How well do first-principles methods describe TbNiSi2 (Cmcm)?

Volume. Calculations give 16.17 Å³/atom with r2SCAN and 16.44 Å³/atom with PBE. Experiment gives 16.24 Å³/atom (diffraction).